Relaxed structures from a DFT study of interstitial Pd in PbTiO3 (P4mm)

They can include metastable forms and reference structures, such as a clean host or a free molecule. Learned potentials proposed many of the starting structures, and made any amorphous part.

A periodic cell (O36Pb12PdTi12, charge +2), relaxed in r2SCAN with forces of up to 0.26 eV/Å left:
61
Lattice="7.6846 -3.8423 4.4826 3.8423 7.6846 -4.4826 -3.8423 7.6846 4.4826" pbc="T T T"
O 3.841 5.683 -2.643
Pd 3.843 7.679 -2.634
Ti 5.83 5.688 -2.278
O 1.892 1.908 -0.64
O 1.847 5.681 -0.527
O 5.841 5.681 -0.523
O 1.851 9.672 -0.516
Pb 0.014 3.817 0.074
Pb 7.694 3.842 0.078
Pb 3.863 3.855 0.125
Pb 0.013 7.675 0.103
Pb 7.674 7.675 0.088
Pb 3.842 11.508 0.089
Pb 0.008 11.571 0.052
Pb 3.824 7.647 0.306
O 5.757 0.023 1.65
O 3.845 1.928 1.722
O 7.676 1.902 1.69
O 5.774 3.836 1.734
O 0.011 5.742 1.712
O 7.682 5.758 1.711
O 5.781 7.667 1.718
O 0.013 9.622 1.696
O 3.833 9.611 1.711
O 1.931 11.528 1.702
O 1.997 0.003 1.832
O 0.002 1.989 1.841
O 1.92 3.84 1.75
O 9.526 3.844 1.846
O 3.84 5.741 1.764
O 1.903 7.68 1.752
Ti 5.75 9.588 2.093
Ti 5.772 1.924 2.167
Ti 9.526 1.852 2.204
Ti 1.993 1.99 2.237
Ti 5.774 5.74 2.19
Ti 1.905 5.759 2.199
Ti 9.53 5.831 2.215
Ti 1.906 9.617 2.163
O 5.803 -1.95 3.826
O 5.8 1.891 3.928
O -1.962 5.802 3.86
O 5.811 5.767 3.95
O 1.912 9.638 3.922
O 5.824 9.663 3.856
O 1.974 1.958 3.993
O 1.901 5.777 3.96
Pb 3.861 3.852 4.504
Pb -0.028 7.715 4.544
Pb 3.816 7.697 4.541
O 3.848 5.751 6.15
O 5.746 7.699 6.145
O 5.746 -0.006 6.179
O 3.854 1.945 6.158
O 5.746 3.85 6.179
O 1.946 3.852 6.157
O -0.01 5.761 6.151
Ti 1.893 5.814 6.54
Ti 5.803 1.898 6.579
Ti 5.813 5.809 6.555
Pb 3.839 3.881 8.121

A periodic cell (O36Pb12PdTi12, charge +4), relaxed in r2SCAN with forces of up to 0.17 eV/Å left:
61
Lattice="7.6846 -3.8423 4.4826 3.8423 7.6846 -4.4826 -3.8423 7.6846 4.4826" pbc="T T T"
O 3.82 5.753 -2.876
Ti 5.759 5.642 -2.586
O 5.751 5.678 -0.715
O 1.946 5.945 -0.608
Pd 5.763 7.68 -0.638
O 1.937 9.371 -0.576
O 1.884 1.952 -0.421
Pb 11.46 3.844 0.037
Pb 3.879 3.933 0.034
Pb 7.672 3.876 0.028
Pb 0.064 3.917 0.066
Pb 3.889 11.422 0.074
Pb 3.326 7.662 0.204
O 5.778 7.678 1.388
O 5.734 0.008 1.648
O -0.006 1.923 1.634
O 3.838 1.961 1.613
O 9.607 3.844 1.581
O 7.731 5.817 1.621
O 7.685 1.943 1.666
O 1.912 3.901 1.692
O 5.76 3.891 1.652
O 3.793 5.846 1.664
O 3.799 9.506 1.665
O 1.919 11.468 1.678
O 1.927 0.002 1.804
O -0.025 5.775 1.799
O 1.82 7.68 1.769
O -0.049 9.597 1.777
Ti 1.937 2.032 1.936
Ti 5.763 1.929 2.033
Ti 9.597 1.936 2.085
Ti 9.636 5.684 2.125
Ti 5.774 5.766 2.051
Ti 5.769 9.582 2.088
Ti 1.856 9.623 2.227
Ti 1.877 5.744 2.258
Ti -1.898 5.811 2.32
Ti -1.952 9.631 2.283
O 5.73 1.835 3.836
O 1.933 2.005 3.796
O 5.785 5.862 3.802
O 5.774 9.435 3.835
O 5.729 -1.763 3.864
O 1.937 5.708 4.008
O 1.909 9.656 3.978
O -1.935 5.788 4.091
Pb 7.577 7.615 4.548
Pb 4.375 0.048 4.634
Pb 3.864 3.827 4.622
Pb 7.505 3.855 4.627
Pb 0.061 7.691 4.557
Pb 3.887 7.664 4.574
O 0.002 5.72 6.108
O 5.833 0.007 6.242
O 3.896 1.85 6.178
O 1.922 3.789 6.201
O 3.846 5.753 6.217
O 5.745 7.685 6.242
O 5.724 3.845 6.313
Ti 1.914 5.782 6.55

A periodic cell (O36Pb12PdTi12), relaxed in r2SCAN with forces of up to 0.42 eV/Å left:
61
Lattice="7.6846 -3.8423 4.4826 3.8423 7.6846 -4.4826 -3.8423 7.6846 4.4826" pbc="T T T"
O 3.817 5.776 -2.864
Ti 5.751 5.806 -2.506
O 5.752 5.576 -0.709
O 1.864 5.717 -0.683
O 1.869 2.056 -0.596
O 1.873 9.569 -0.554
Pd 5.769 7.649 -0.509
Pb 7.655 3.935 0.014
Pb 11.469 3.877 0
Pb 0.146 3.865 0.105
Pb 3.848 3.916 0.073
Pb 3.26 7.636 0.114
Pb 3.847 11.437 0.103
Pb -0.003 11.504 0.072
O 1.917 0.022 1.332
O 3.841 1.925 1.638
O 7.68 1.935 1.579
O 5.765 3.885 1.628
O 1.896 11.51 1.644
O 5.757 0.016 1.656
O -0.009 1.891 1.663
O 1.893 3.858 1.685
O 9.607 3.858 1.697
O 7.702 5.787 1.661
O -0.024 9.627 1.726
O 3.8 9.582 1.729
O -0.008 5.749 1.769
O 3.796 5.758 1.75
O 1.817 7.677 1.921
Ti 9.586 1.927 2.015
Ti 5.786 1.983 2.005
O 5.725 7.675 2.006
Ti 1.917 1.877 2.051
Ti 9.588 5.747 2.156
Ti 5.773 5.799 2.178
Ti 5.76 9.55 2.192
Ti 1.896 9.661 2.212
Ti 1.902 5.72 2.274
Ti -1.923 5.752 2.255
O 5.78 -1.93 3.803
O 5.825 2.014 3.794
O 1.935 2.058 3.846
O 5.816 5.642 3.937
O -1.936 5.702 4
O 1.93 5.671 4.032
O 1.911 9.716 3.975
O 5.758 9.661 3.952
Pb 4.477 0.037 4.425
Pb 0.031 7.711 4.512
Pb 3.86 7.688 4.535
Pb 3.827 3.763 4.592
Pb 7.534 3.824 4.647
O 3.847 5.749 6.121
O -0.003 5.775 6.11
O 5.728 7.684 6.088
O 3.868 1.894 6.215
O 1.91 3.811 6.166
O 5.843 -0.009 6.296
O 5.768 3.832 6.27
Ti 1.931 5.736 6.495
Ti 5.746 5.79 6.612

A periodic cell (O36Pb12PdTi12, charge +1, atomic moments summing to 1 μB), relaxed in r2SCAN with forces of up to 0.45 eV/Å left:
61
Lattice="7.6846 -3.8423 4.4826 3.8423 7.6846 -4.4826 -3.8423 7.6846 4.4826" pbc="T T T"
O 3.812 5.748 -2.863
Ti 5.756 5.675 -2.579
O 5.76 5.569 -0.756
Pd 5.76 7.665 -0.774
O 1.863 5.789 -0.636
O 1.882 9.512 -0.556
O 1.876 2.014 -0.51
Pb 3.878 3.938 0.045
Pb 7.673 3.908 0.028
Pb 11.462 3.861 0.042
Pb 0.076 3.907 0.082
Pb 3.886 11.419 0.073
Pb 3.326 7.652 0.19
O 1.929 0.009 1.511
O -0.011 1.908 1.636
O 7.679 1.934 1.615
O 3.846 1.957 1.613
O 1.885 3.896 1.644
O 5.772 3.896 1.64
O 1.893 11.473 1.616
O 5.743 0.014 1.657
O 9.617 3.847 1.661
O 3.797 5.768 1.745
O 7.719 5.783 1.662
O 5.753 7.676 1.707
O 3.799 9.577 1.728
O -0.018 5.766 1.781
O -0.038 9.625 1.752
O 1.808 7.68 1.895
Ti 1.921 2.003 1.953
Ti 5.776 1.973 2.032
Ti 9.583 1.928 2.069
Ti 5.775 5.801 2.137
Ti 9.605 5.729 2.161
Ti 5.764 9.548 2.157
Ti 1.889 9.631 2.219
Ti 1.897 5.741 2.264
Ti -1.911 5.773 2.3
O 5.766 -1.901 3.833
O 5.803 1.97 3.818
O 1.942 2.086 3.767
O 5.804 5.747 3.897
O 5.762 9.553 3.913
O 1.935 5.675 4.018
O 1.912 9.707 3.974
O -1.936 5.732 4.053
Pb 7.62 7.622 4.548
Pb 0.047 7.7 4.548
Pb 4.382 0.042 4.578
Pb 3.849 3.796 4.612
Pb 7.543 3.84 4.647
Pb 3.859 7.672 4.574
O 0.005 5.733 6.098
O 3.887 1.892 6.222
O 1.923 3.795 6.177
O 3.848 5.753 6.167
O 5.723 7.681 6.166
O 5.854 0.003 6.317
O 5.756 3.844 6.29
Ti 1.922 5.745 6.536
Ti 5.744 5.788 6.691

A periodic cell (O36Pb12PdTi12, charge +3, atomic moments summing to 0.9 μB), relaxed in r2SCAN:
61
Lattice="7.6846 -3.8423 4.4826 3.8423 7.6846 -4.4826 -3.8423 7.6846 4.4826" pbc="T T T"
O 3.84 5.693 -2.618
Pd 3.843 7.683 -2.56
Ti 5.847 5.679 -2.267
O 1.842 1.859 -0.613
O 1.842 5.674 -0.491
O 5.851 5.66 -0.513
O 1.828 9.688 -0.494
Pb 0.01 3.799 0.091
Pb 3.869 3.844 0.109
Pb 7.692 3.819 0.086
Pb 0.002 7.684 0.086
Pb 7.69 7.677 0.075
Pb 3.831 11.52 0.062
Pb -0.016 11.575 0.061
Pb 3.838 7.651 0.299
O 3.838 9.594 1.619
O 5.77 0.021 1.672
O 3.851 1.913 1.728
O 7.682 1.914 1.712
O 5.758 3.827 1.732
O 0.006 5.765 1.734
O 3.846 5.765 1.674
O 7.683 5.762 1.71
O 1.947 7.682 1.668
O 5.751 7.67 1.655
O -0.001 9.599 1.717
O 1.94 11.529 1.694
O 1.935 3.841 1.764
O 1.989 0 1.867
O 0.002 1.987 1.879
O 9.538 3.843 1.875
Ti 5.762 9.609 2.04
Ti 1.891 9.62 2.122
Ti 9.518 1.839 2.24
Ti 5.774 1.915 2.188
Ti 5.783 5.726 2.154
Ti 1.894 5.758 2.16
Ti 9.52 5.843 2.239
Ti 2.011 1.995 2.251
O 5.829 -1.969 3.846
O 5.833 9.68 3.813
O 5.794 1.888 3.949
O -2.002 5.844 3.868
O 1.942 5.827 3.922
O 5.788 5.78 3.913
O 1.954 9.603 3.88
O 1.997 1.964 4.009
Pb 3.865 3.882 4.497
Pb -0.019 7.714 4.545
Pb 3.803 7.699 4.546
O 5.747 0 6.205
O 3.849 1.944 6.162
O 1.943 3.862 6.156
O 5.726 3.85 6.177
O 3.845 5.745 6.159
O -0.001 5.77 6.156
O 5.753 7.692 6.184
Ti 5.794 1.913 6.582
Ti 1.905 5.815 6.558
Ti 5.792 5.792 6.583
Pb 3.821 3.849 8.134

A periodic cell (O36Pb12PdTi12, charge +3, atomic moments summing to 0.9 μB), relaxed in r2SCAN with forces of up to 0.23 eV/Å left:
61
Lattice="7.6846 -3.8423 4.4826 3.8423 7.6846 -4.4826 -3.8423 7.6846 4.4826" pbc="T T T"
O 3.813 5.748 -2.847
Ti 5.754 5.639 -2.586
O 5.756 5.672 -0.722
Pd 5.774 7.679 -0.67
O 1.866 5.846 -0.607
O 1.873 9.47 -0.567
O 1.879 1.964 -0.425
Pb 3.878 3.933 0.04
Pb 7.692 3.886 0.023
Pb 0.077 3.928 0.077
Pb 11.444 3.859 0.062
Pb 3.882 11.421 0.078
Pb 3.297 7.664 0.155
O 5.773 7.682 1.385
O 7.685 1.939 1.62
O 3.842 1.97 1.62
O 9.605 3.838 1.628
O 5.771 3.902 1.627
O 7.728 5.807 1.62
O 5.736 0.007 1.677
O -0.006 1.909 1.655
O 1.897 3.897 1.685
O 3.787 5.815 1.691
O 3.795 9.537 1.694
O 1.908 11.471 1.676
O 1.939 0.001 1.77
O -0.026 5.774 1.796
O 1.809 7.682 1.808
O -0.052 9.614 1.784
Ti 1.929 2.03 1.939
Ti 5.778 1.953 2.021
Ti 5.771 5.783 2.041
Ti 9.584 1.92 2.092
Ti 9.608 5.71 2.142
Ti 5.767 9.571 2.082
Ti 1.873 9.617 2.232
Ti -1.906 5.799 2.325
Ti 1.888 5.752 2.26
Ti -1.945 9.628 2.28
O 5.792 1.924 3.816
O 1.941 2.01 3.791
O 5.794 5.86 3.794
O 5.774 9.445 3.83
O 5.769 -1.863 3.855
O 1.934 5.708 4.013
O 1.906 9.657 3.985
O -1.935 5.774 4.095
Pb 7.586 7.606 4.545
Pb 4.409 0.056 4.583
Pb 3.869 3.819 4.62
Pb 7.501 3.848 4.636
Pb 0.068 7.688 4.575
Pb 3.885 7.659 4.567
O 0.006 5.712 6.115
O 3.904 1.867 6.188
O 1.931 3.783 6.178
O 3.853 5.745 6.197
O 5.728 7.676 6.221
O 5.843 0.01 6.277
O 5.738 3.849 6.311
Ti 1.927 5.763 6.55

A periodic cell (O36Pb12PdTi12, charge +1, atomic moments summing to 1 μB), relaxed in r2SCAN with forces of up to 0.25 eV/Å left:
61
Lattice="7.6846 -3.8423 4.4826 3.8423 7.6846 -4.4826 -3.8423 7.6846 4.4826" pbc="T T T"
Pb 3.804 7.683 -4.421
O 3.818 5.732 -2.841
Ti 5.777 5.797 -2.424
Pb 3.823 3.887 -0.773
O 1.939 5.702 -0.667
O 5.702 5.738 -0.65
O 1.99 1.982 -0.625
O 1.943 9.587 -0.588
Pb 0.009 11.522 0.011
Pb -0.016 3.845 0.072
Pb 7.649 3.865 0.059
Pb -0.022 7.666 0.065
Pb 3.841 7.671 0.072
Pb 7.692 7.699 0.1
Pb 3.845 11.514 0.083
O 1.849 -0.013 1.634
O 7.672 1.868 1.622
O 9.556 3.846 1.639
O -0.007 9.629 1.649
O 5.793 -0.024 1.665
O -0.035 1.856 1.652
O -0.022 5.798 1.672
O 7.691 5.812 1.676
O 1.86 7.687 1.674
O 5.779 7.696 1.699
O 3.833 9.575 1.702
O 1.893 11.523 1.673
O 3.824 1.703 1.846
O 1.705 3.834 1.836
O 5.951 3.842 1.817
O 3.826 5.937 1.832
Pd 3.829 3.818 1.917
Ti 9.553 1.947 2.044
Ti 9.601 5.763 2.132
Ti 1.929 9.573 2.091
Ti 1.85 1.872 2.166
Ti 5.789 1.865 2.158
Ti 1.861 5.8 2.187
Ti 5.803 5.803 2.185
Ti 5.74 9.587 2.173
O 5.741 -1.891 3.904
O 1.822 1.848 3.923
O 5.834 1.847 3.915
O -1.887 5.755 3.925
O 1.846 5.808 3.942
O 5.805 5.797 3.944
O 1.843 9.644 3.859
O 5.744 9.598 3.933
Pb 3.825 7.648 4.547
Pb -0.008 7.704 4.542
Pb 3.808 3.813 4.774
O 5.773 7.675 6.132
O 5.787 0.002 6.187
O 3.841 1.907 6.213
O 1.887 3.831 6.207
O 5.766 3.835 6.178
O -0.01 5.777 6.173
O 3.831 5.753 6.183
Ti 5.781 1.9 6.646
Ti 5.749 5.749 6.573
Ti 1.893 5.778 6.628

A periodic cell (O36Pb12PdTi12), relaxed in r2SCAN with forces of up to 0.25 eV/Å left:
61
Lattice="7.6846 -3.8423 4.4826 3.8423 7.6846 -4.4826 -3.8423 7.6846 4.4826" pbc="T T T"
O 3.825 5.703 -2.675
Ti 5.784 5.781 -2.278
O 2.015 1.96 -0.557
O 1.937 5.859 -0.555
O 5.816 5.793 -0.521
O 1.772 9.632 -0.549
Pb 3.768 3.86 0.128
Pb 7.69 3.909 0.088
Pb 3.801 7.709 0.12
Pb 7.686 7.68 0.069
Pb -0.028 7.853 0.148
Pb -0.029 11.413 0.147
Pb 3.806 11.547 0.103
O 1.899 0 1.729
O 5.74 0.029 1.677
O 3.807 1.953 1.678
O 1.893 3.9 1.725
O 5.736 3.879 1.692
O 9.582 3.854 1.678
O 3.827 5.811 1.741
O 7.671 5.786 1.662
O 1.91 7.73 1.737
O 5.745 7.71 1.671
O -0.033 9.632 1.723
O 3.808 9.62 1.693
O 1.913 11.533 1.738
O 7.66 1.922 1.763
O -0.026 5.876 1.786
O -0.034 1.934 2.04
Ti 5.7 1.975 2.081
Ti 5.772 5.792 2.119
Ti 5.72 9.608 2.085
Ti 1.84 1.942 2.189
Ti 9.589 1.982 2.151
Ti 1.923 5.793 2.211
Ti 9.612 5.796 2.165
Ti 1.896 9.636 2.21
O 5.526 -1.909 3.839
O 5.689 1.972 3.871
O -1.907 5.716 3.921
O 5.857 5.802 3.885
O 5.705 9.608 3.873
O 1.973 1.945 3.953
O 1.869 5.778 3.96
O 1.892 9.638 3.971
Pd 7.598 -1.891 4.115
Pb 7.656 0.651 4.418
Pb 7.68 10.936 4.44
Pb 3.815 3.826 4.527
Pb 3.825 7.743 4.549
Pb -0.064 7.722 4.596
O 3.817 5.79 5.881
O 1.911 3.851 6.148
O -0.034 5.763 6.142
O 5.746 0.04 6.16
O 3.823 1.96 6.244
O 5.697 3.877 6.204
O 5.697 7.714 6.2
Ti 1.928 5.785 6.531
Ti 5.744 1.919 6.63
Ti 5.65 5.791 6.619

A periodic cell (O69Pb23PdTi23, charge +2), relaxed in r2SCAN:
116
Lattice="-11.5269 3.8423 0 0 -11.5269 4.4826 -3.8423 7.6846 8.9651" pbc="T T T"
O -3.851 -1.924 1.661
O -9.596 -0.003 1.658
O -5.752 0.003 1.652
O -7.677 1.911 1.659
O -3.848 1.936 1.659
O -1.996 0.002 1.79
O -11.529 1.846 1.797
Pd -11.526 3.842 1.817
O -9.53 3.841 1.786
Ti -9.611 -1.92 2.106
Ti -5.776 -1.915 2.117
Ti -5.764 1.918 2.119
Ti -2.003 -1.993 2.176
Ti -9.531 1.842 2.171
Ti -1.996 1.996 2.174
O -9.634 -5.793 3.804
O -5.773 -5.782 3.87
O -1.903 -5.775 3.873
O -1.993 -1.985 3.927
O -9.62 -1.938 3.866
O -5.768 -1.928 3.877
O -9.541 1.855 3.922
O -5.765 1.913 3.876
O -1.988 1.978 3.924
O -9.545 5.825 3.92
Pb -7.667 -7.678 4.529
Pb -3.861 -7.656 4.546
Pb -11.524 -3.822 4.529
Pb -7.653 -3.819 4.555
Pb -3.856 -3.85 4.592
Pb -11.532 -0.007 4.584
Pb -7.67 -0.017 4.585
Pb -3.857 -0.014 4.592
Pb -7.699 3.813 4.568
Pb -3.86 3.83 4.562
Pb -11.536 3.831 4.751
O -5.774 -7.688 6.139
O -1.926 -7.68 6.144
O -7.675 -5.76 6.143
O -9.594 -3.838 6.142
O -11.525 -1.935 6.146
O -5.773 3.829 6.146
O -7.693 5.77 6.149
O -13.454 7.676 6.149
O -3.841 -5.778 6.167
O -5.768 -3.85 6.172
O -1.925 -3.853 6.186
O -7.683 -1.931 6.16
O -3.85 -1.936 6.191
O -9.604 -0.007 6.174
O -5.759 -0.008 6.175
O -11.53 1.908 6.198
O -7.68 1.908 6.174
O -3.852 1.926 6.17
O -13.464 3.838 6.201
O -9.596 3.841 6.187
O -11.531 5.771 6.188
O -11.525 -5.69 6.269
Ti -5.799 5.732 6.543
Ti -5.753 -5.775 6.618
Ti -1.911 -5.762 6.617
Ti -9.605 -1.912 6.609
Ti -5.769 -1.925 6.632
Ti -1.938 -1.938 6.641
Ti -9.59 1.906 6.622
Ti -5.765 1.911 6.619
Ti -13.472 5.774 6.621
Ti -9.597 5.787 6.61
Ti -9.526 -5.688 6.651
O -5.726 5.806 8.309
O -13.482 9.642 8.308
O -5.774 -5.78 8.378
O -13.436 -1.938 8.377
O -9.612 -1.93 8.367
O -5.77 -1.922 8.393
O -13.456 1.908 8.4
O -9.584 1.915 8.381
O -5.752 1.937 8.379
O -13.475 5.795 8.379
O -9.588 5.795 8.372
Pb -3.84 -3.842 8.947
Pb -11.511 -3.856 9.041
Pb -7.687 -3.826 9.037
Pb -11.507 0.001 9.025
Pb -7.705 0.026 9.027
Pb -3.842 0.027 9.015
Pb -7.703 3.829 9.034
Pb -3.845 3.845 9.012
Pb -11.5 3.867 9.03
Pb -11.503 7.671 9.024
Pb -7.698 7.688 9.014
O -3.842 -5.741 10.622
O -9.599 -3.834 10.646
O -5.739 -3.84 10.617
O -11.515 -1.923 10.616
O -7.695 -1.909 10.618
O -3.839 -1.936 10.606
O -13.464 -0.001 10.612
O -9.609 0.005 10.626
O -5.759 0.021 10.608
O -11.51 1.93 10.6
O -7.681 1.926 10.628
O -3.842 1.936 10.62
O -9.605 3.849 10.62
O -5.775 3.842 10.627
O -13.445 3.86 10.597
O -11.526 5.772 10.62
Ti -13.411 -1.956 11.025
Ti -5.796 -1.873 11.006
Ti -13.404 1.962 11.001
Ti -9.604 -1.913 11.079
Ti -9.593 1.925 11.072
Ti -5.757 1.925 11.078
Pb -3.842 -3.817 12.538
O -5.72 -1.95 12.773
O -9.605 -1.913 12.841

A periodic cell (O69Pb23PdTi23, charge +4), relaxed in r2SCAN:
116
Lattice="-11.5269 3.8423 0 0 -11.5269 4.4826 -3.8423 7.6846 8.9651" pbc="T T T"
Pb -0.061 0.022 0.067
O -1.916 0.006 1.622
O -11.534 1.906 1.624
O -7.679 1.896 1.623
O -3.853 -1.924 1.696
O -9.605 -0.052 1.654
O -5.766 -0.018 1.696
O -3.85 1.909 1.682
O -9.612 3.845 1.81
Ti -9.609 1.785 1.909
Ti -1.929 -1.918 2.054
Ti -5.766 1.915 2.075
Ti -1.921 1.916 2.068
Ti -9.61 -1.972 2.157
Ti -5.765 -1.938 2.17
O -9.616 1.827 3.775
Pd -9.631 3.838 3.837
O -9.624 5.851 3.79
O -1.939 -5.767 3.928
O -9.602 -1.878 3.914
O -5.768 -1.914 3.935
O -1.881 -1.765 3.855
O -1.88 1.779 3.869
O -5.801 2.009 3.872
O -5.742 -5.747 3.978
O -9.601 -5.77 4.054
Pb -7.605 -7.682 4.55
Pb -11.586 -3.754 4.545
Pb -3.821 -7.672 4.573
Pb -7.634 -3.756 4.562
Pb -3.854 -3.847 4.612
Pb -11.563 0.016 4.57
Pb -7.711 0.005 4.591
Pb -3.998 -0.019 4.609
Pb -12.081 3.838 4.645
Pb -7.145 3.832 4.621
Pb -3.693 3.865 4.647
O -9.62 3.835 5.866
O -5.783 -7.692 6.138
O -11.539 -5.745 6.107
O -7.686 -5.746 6.128
O -11.586 1.996 6.125
O -11.58 5.678 6.135
O -7.651 5.681 6.145
O -1.935 -7.683 6.21
O -3.851 -5.753 6.182
O -9.618 -3.782 6.154
O -5.779 -3.843 6.215
O -1.933 -3.837 6.195
O -11.542 -1.894 6.181
O -7.699 -1.896 6.207
O -3.87 -1.924 6.214
O -5.785 -0.002 6.233
O -2.026 -0.011 6.21
O -9.626 0.051 6.165
O -7.661 1.986 6.161
O -5.681 3.832 6.213
O -3.852 1.917 6.252
O -3.821 5.748 6.271
O -13.434 7.677 6.275
Ti -9.604 -5.623 6.409
Ti -9.609 5.74 6.544
Ti -5.761 -5.769 6.576
Ti -9.626 -1.867 6.644
Ti -9.624 1.936 6.563
Ti -1.928 -5.769 6.651
Ti -1.982 -1.989 6.7
Ti -5.788 -1.945 6.697
Ti -5.756 1.859 6.721
Ti -13.489 5.79 6.727
Ti -5.737 5.801 6.717
O -9.64 2.027 8.306
O -9.628 5.634 8.29
O -5.784 -5.895 8.369
O -13.461 -1.926 8.413
O -9.64 -1.921 8.401
O -5.783 -1.952 8.454
O -13.481 1.852 8.451
O -5.775 1.888 8.472
O -13.459 5.724 8.471
O -5.779 5.764 8.471
O -13.428 9.604 8.539
Pb -11.464 7.596 9.042
Pb -11.523 -3.833 9.094
Pb -7.666 -3.846 9.086
Pb -11.546 -0.013 9.15
Pb -7.707 -0.018 9.123
Pb -11.536 3.792 9.114
Pb -7.738 3.815 9.086
Pb -3.913 3.756 9.068
Pb -7.713 7.676 9.056
Pb -3.807 -3.85 9.163
Pb -3.853 -0.054 9.15
O -9.624 -3.89 10.658
O -5.778 -3.869 10.727
O -7.7 -1.958 10.68
O -11.538 -1.942 10.723
O -9.615 -0.008 10.716
O -5.784 -0.022 10.711
O -11.535 1.903 10.75
O -7.707 1.91 10.687
O -3.856 1.9 10.698
O -9.612 3.827 10.694
O -5.771 3.841 10.7
O -11.52 5.741 10.676
O -3.84 -1.96 10.757
O -13.442 -0.021 10.78
O -13.462 3.799 10.756
Ti -9.606 -1.929 11.14
Ti -5.786 1.917 11.128
Ti -13.43 -1.916 11.25
Ti -5.777 -1.92 11.157
Ti -13.443 1.906 11.241
Ti -9.606 1.923 11.179
O -9.6 -1.942 12.9
O -5.796 -1.92 12.92

A periodic cell (O69Pb23PdTi23), relaxed in r2SCAN with forces of up to 0.10 eV/Å left:
116
Lattice="-11.5269 3.8423 0 0 -11.5269 4.4826 -3.8423 7.6846 8.9651" pbc="T T T"
O -9.599 3.865 1.367
O -3.851 -1.926 1.647
O -9.604 0.003 1.63
O -11.529 1.941 1.647
O -7.67 1.941 1.646
O -3.841 1.938 1.618
O -5.748 0.004 1.66
O -1.917 0.016 1.71
Ti -1.938 -1.936 2.045
Ti -9.601 1.959 2.028
Ti -9.601 -1.894 2.104
Ti -5.76 -1.913 2.113
Ti -5.744 1.911 2.057
Ti -1.935 1.955 2.054
O -1.952 -1.966 3.827
O -9.604 1.732 3.82
O -5.712 1.859 3.842
O -1.975 1.996 3.839
O -9.6 5.926 3.833
O -9.603 -5.691 3.886
O -5.747 -5.741 3.911
O -1.934 -5.747 3.879
O -9.599 -1.878 3.868
O -5.725 -1.885 3.876
Pd -9.602 3.819 4.03
Pb -7.654 -7.661 4.511
Pb -11.538 -7.649 4.519
Pb -3.826 -7.646 4.542
Pb -11.507 -3.795 4.549
Pb -12.127 3.833 4.484
Pb -7.07 3.844 4.479
Pb -7.694 -3.798 4.559
Pb -3.817 -3.802 4.566
Pb -11.506 0.04 4.592
Pb -7.745 0.037 4.603
Pb -4.001 0 4.623
Pb -3.682 3.83 4.627
O -1.935 -7.663 6.121
O -7.677 -5.758 6.118
O -3.838 -5.751 6.126
O -11.532 -5.75 6.127
O -9.603 -3.819 6.104
O -5.77 -3.83 6.137
O -5.768 -7.675 6.181
O -1.938 -3.845 6.207
O -11.533 -1.919 6.18
O -7.683 -1.916 6.19
O -3.848 -1.947 6.204
O -9.615 -0.006 6.173
O -5.741 -0.012 6.223
O -11.565 1.922 6.197
O -7.659 1.907 6.218
O -3.845 1.915 6.22
O -11.56 5.755 6.205
O -7.652 5.751 6.208
O -13.468 7.674 6.21
O -13.529 3.829 6.338
O -5.693 3.836 6.35
Ti -9.598 -5.77 6.525
Ti -5.74 -5.73 6.546
O -9.609 3.828 6.5
Ti -1.917 -5.758 6.618
Ti -9.608 -1.92 6.627
Ti -1.935 -1.963 6.721
Ti -5.772 -1.941 6.662
Ti -9.615 1.946 6.677
Ti -5.766 1.892 6.729
Ti -9.602 5.702 6.667
Ti -13.455 5.765 6.718
Ti -5.761 5.781 6.729
O -5.734 -5.707 8.325
O -13.488 -1.962 8.382
O -5.767 -1.958 8.418
O -9.613 -1.947 8.388
O -9.62 1.825 8.438
O -9.602 5.82 8.427
O -13.442 9.563 8.417
O -13.452 1.861 8.477
O -5.776 1.861 8.48
O -13.446 5.786 8.471
O -5.784 5.782 8.486
Pb -11.519 7.678 9.041
Pb -7.703 7.682 9.03
Pb -11.474 -3.884 9.097
Pb -7.699 -3.882 9.099
Pb -3.857 -3.872 9.115
Pb -11.516 -0.024 9.108
Pb -7.713 -0.027 9.095
Pb -3.851 -0.022 9.098
Pb -11.515 3.831 9.079
Pb -7.72 3.816 9.054
Pb -3.834 3.839 9.064
O -13.441 3.849 10.639
O -9.606 3.838 10.647
O -5.773 3.833 10.618
O -11.515 5.768 10.649
O -3.841 -5.755 10.704
O -9.605 -3.857 10.663
O -5.751 -3.85 10.725
O -11.528 -1.944 10.693
O -7.688 -1.936 10.684
O -3.849 -1.922 10.68
O -13.438 -0.01 10.713
O -9.612 -0.021 10.694
O -5.771 -0.011 10.672
O -11.52 1.915 10.666
O -7.697 1.909 10.657
O -3.845 1.916 10.656
Ti -13.442 -1.916 11.147
Ti -9.603 -1.949 11.134
Ti -5.771 -1.917 11.13
Ti -13.448 1.937 11.095
Ti -9.604 1.917 11.115
Ti -5.767 1.922 11.084
O -9.588 -1.958 12.896
O -5.778 -1.891 12.891
